ScCr$_{2}$O$_{3}$Cl$_{3}$ [P2$_{1}$/m, No. 11]
functional: r2SCAN+rVV10
shear modulus: 31 GPa
Young's modulus: 75 GPa

PbSnO$_{3}$ [P$\bar{3}$1c, No. 163]
functional: HSE06
calculated band gap: 4.18 eV
experimental value: PbSnO3 (Fd-3m): band gap 2.8 eV (powder, UV-vis diffuse reflectance)

PbTcO3 [Imma]
functional: PBEsol
density: 9.52 g/cm³

K$_{3}$VO$_{4}$ [I$\bar{4}$2m, No. 121]
functional: HSE06
calculated band gap: 5.45 eV